DFT results

## Sr3ZnO4 (Cmmm, orthorhombic)
MACE-MPA-0 (machine-learned potential) results
remark: without LO-TO splitting
highest phonon wavenumber at q = 0 (without LO–TO splitting): 469 cm^-1

## Pd3ZnO6 (Cmmm, orthorhombic)
PET-OMat-S (machine-learned potential) results
remark: without LO-TO splitting
highest phonon wavenumber at q = 0 (without LO–TO splitting): 699 cm^-1

## Mg3Cd3Se5Te (P3m1)
vdW-DF2 results
remark: without LO-TO splitting
highest phonon wavenumber at q = 0 (without LO–TO splitting): 293 cm^-1

## LaAl2Si2 (P-3m1, trigonal)
PBEsol results
remark: without LO-TO splitting
highest phonon wavenumber at q = 0 (without LO–TO splitting): 371 cm^-1

## Cu2NiSiO4 (P2/m), -1.6% uniaxial strain along [001]
MACE-MPA-0 (machine-learned potential) results
remark: without LO-TO splitting
highest phonon wavenumber at q = 0 (without LO–TO splitting): 743 cm^-1

## Sb2SnSe5 (P1, triclinic)
r2SCAN+D3(BJ) results
remark: without LO-TO splitting
highest phonon wavenumber at q = 0 (without LO–TO splitting): 247 cm^-1

## Ga3In2P4Sb (Cm), on the lattice of Ga3In2As4Sb
SevenNet-0 (machine-learned potential) results
remark: without LO-TO splitting
highest phonon wavenumber at q = 0 (without LO–TO splitting): 297 cm^-1

## ordered Cd0.5Zn0.5S0.75Se0.25 (R3m, rhombohedral)
LDA results
remark: without LO-TO splitting
highest phonon wavenumber at q = 0 (without LO–TO splitting): 339 cm^-1

## MgMnPd4Au2N2 (I4/mmm, tetragonal)
PBEsol results
remark: not the ground state; without LO-TO splitting
highest phonon wavenumber at q = 0 (without LO–TO splitting): 623 cm^-1

## MgAuP (P4/nmm)
PET-OMAD-S (machine-learned potential) results
remark: without LO-TO splitting
highest phonon wavenumber at q = 0 (without LO–TO splitting): 334 cm^-1

## zinc-blende mercuric selenide, uniaxial strain ∥ [111]: -1.5%, transverse dimensions constant
LDA results
remark: without LO-TO splitting
highest phonon wavenumber at q = 0 (without LO–TO splitting): 142 cm^-1
experiment: unstrained HgSe (F-43m): highest zone-centre phonon 133 cm⁻¹ (90 K, Raman scattering)

## aluminum diboride (P6/mmm, hexagonal), uniaxial strain ∥ [11-20]: +2.4%, transverse dimensions constant
r²SCAN results
remark: doubtful; without LO-TO splitting
highest phonon wavenumber at q = 0 (without LO–TO splitting): 978 cm^-1
experiment: unstrained AlB2 (hexagonal AlB2-type, P6/mmm): highest zone-centre phonon 980 cm⁻¹ (Raman scattering)